Simulation summary

Within linear response in r²SCAN, AlB2-type NbB₂ is found to have an electron-phonon coupling λ in r2SCAN of 0.81. Experimentally, it has an electron–phonon coupling constant of 0.36 (polycrystal, by McMillan's formula, McMillan formula from calorimetric Tc and Debye temperature).

Lu2RuZn (Fm-3m) was studied in linear response in r²SCAN, where its electron-phonon coupling λ in r2SCAN equals 0.32.

Within linear response in r²SCAN, cubic AuTlPb (F4̄3m) is found to have an electron-phonon coupling λ in r2SCAN of 0.84.

Within linear response in r²SCAN, hexagonal BaAlSi (P6̄m2) is found to have an electron-phonon coupling λ in r2SCAN of 0.73.